Simulation summary

C in Fd-3m by vdW-DF-cx => volume per atom 6 Å³/atom; vs observed: volume 5.67 Å³/atom (323 K, diffraction)
BiIn₆Cu in P4/mmm by HSE => volume per atom 25 Å³/atom
Ni₂TiSiGe in Fmm2 by GGA-PBEsol => volume per atom 13 Å³/atom
TaScO₄ in Pmn2₁ by HSE => volume per atom 19 Å³/atom